DFT-r2SCAN predicts that a neutral Sn-site vacancy in Hf3C2Sn MAX phase (cell size N_atoms = 36) has a mean outward shift of the defect site's first shell of neighbours of -0.001 Å and a largest shift of a host atom of 0.051 Å.
PET-OMat-S (machine-learned potential) gives In substituting for Nb (5-fold site) in Ba2Nb5O9 (P4/mmm) (1 in 10) a substitution energy of 2.40 eV.
DFT-r2SCAN predicts that rhombohedral Ni2CuAl (R-3m) has a formation energy of -0.05 eV per atom. Experimentally, Ni2CuAl (alloy, Pm-3m) has a formation enthalpy of -155.6 kJ/mol (high-temperature direct reaction calorimetry).
DFT-HSE06 predicts that monoclinic ordered ScPtGa1.5Al0.5 (Cm) has a density of states within about 0.2 eV of the Fermi level of 0.287 states/eV per atom.